[PBEsol+D3(BJ)] Ga2NAs (space group P3m1), (11-20) face, film thickness 3.6 Å: E_vac − E_VBM = 5.34 eV
[r2SCAN] La2O3 (space group C2/m), Cl(O) (12-fold site), -4.5% (11-20) epitaxial strain, dopant fraction 1/15 (remark: doubtful: it includes the strain energy of another functional's geometry): energy of substitution = 3.96 eV
[PET-OMAD-S (machine-learned potential)] Cs2Se3 (space group Cmc21), (100) face, film thickness 16.2 Å: surface energy σ = 0.17 J/m^2
[PBE] Cd2ZnSeSTe (space group Pmm2), Sb(S) (next to 2 Cd and 2 Zn), 1 of 4 replaced (remark: doubtful: the moment doesn't fit the electron count, so bands are partly filled on this k-mesh): calculated largest spacing between adjacent energy levels near the Fermi level = 0.347 eV, calculated energy gap between occupied and unoccupied states = 0.000 eV
[LDA] YScAl3N5 (space group Cm): directional harmonic mean hole mass ⟨1/m_h*⟩⁻¹ = 0.584 mₑ
[SevenNet-0 (machine-learned potential)] Ta2O5 (space group Pmmn), (010) face, film thickness 6.6 Å: surface energy σ = 0.61 J/m^2
[PET-OMat-S (machine-learned potential)] beta-GaAlO3 (space group C2/m): V/N = 10.4 A^3/atom
[SevenNet-0 (machine-learned potential)] IrCoSi2 (space group P21): V/N = 12.4 A^3/atom
[PBE+D3(BJ)] ZrSSe (space group P3m1): V/N = 23.1 A^3/atom
[PBEsol] Mg3ZnO4 (space group Pmmm), neutral Mg vacancy (site 1 of 2), 32-atom cell: mean radial displacement of the defect's first coordination shell (positive outward) = 0.113 Å, max. displacement of host atoms = 0.128 Å
[PBE] HfTi2N3 (space group C2/c), (010) face, film thickness 9.2 Å (remark: doubtful: it includes the strain energy of another functional's geometry): surface energy σ = 2.71 J/m^2
[PBE+D3(BJ)] MoSSe (space group P-6m2), neutral Se-on-S antisite, 24-atom cell: calculated largest spacing between adjacent energy levels near the Fermi level = 0.703 eV, calculated energy gap between occupied and unoccupied states = 0.703 eV; vs experiment: MoSSe (P3m1): optical gap = 1.68 eV (film, 1 layer, photoluminescence)